First-principles data

We ran rev-vdW-DF2 on InCu2Ag (P-6m2) and found that its volume is 18.3 Å³ per atom. We ran DFT-r2SCAN on SnPb2S2Se (I4/mmm) and found that its volume is 26.9 Å³ per atom. We ran r2SCAN+D3(BJ) on zinc-blende cadmium(II) telluride (F-43m) (uniaxial strain ∥ [110]: +0.8%) and found that its volume is 34.8 Å³ per atom. Experiment gives unstrained CdTe (F-43m) a volume of 34.01 Å³/atom (diffraction). We ran PET-OMAD-S (machine-learned potential) on GeSnSSe (R3m) and found that its elastic constant C44 is 38.46 GPa, its Poisson's ratio (Hill average) is 0.262, its longitudinal speed of sound in a polycrystal is 3.813 km/s, its transverse speed of sound in a polycrystal is 2.167 km/s and its elastic Debye temperature is 253.0 K. We ran DFT-r2SCAN on SnIn2Au (P-6m2) and found that its density of states within about 0.2 eV of the Fermi level is 0.435 states/eV per atom, its Drude plasma energy (mean over directions) is 8.315 eV, its Drude plasma energy (in the basal plane) is 8.172 eV, its Drude plasma energy (along c) is 8.594 eV, its resistivity times mean free path, ρλ (mean over directions) is 9.278 10⁻¹⁶ Ω m² and its resistivity times mean free path, ρλ (in the basal plane) is 9.781 10⁻¹⁶ Ω m². When zinc telluride (F-43m) (+1.6% equibiaxial strain in (001)) is calculated with HSE06@PBE, the calculated smallest direct gap is 2.068 eV. Experimentally, unstrained ZnTe (F-43m) has a band gap of 2.39 eV (2 K). When 6H-carborundum (+3% strain along the [0001] axis, no transverse cell relaxation) is calculated with Tersoff (force field), the energy relative to the unstrained cell is 15.30 meV/atom and the uniaxial stress, positive in tension is 15.80 GPa. We ran AM05 on CuAu-ordered AlGaAs2 (uniaxial strain ∥ [001]: +1.6%) and found that its calculated band gap is 0.98 eV.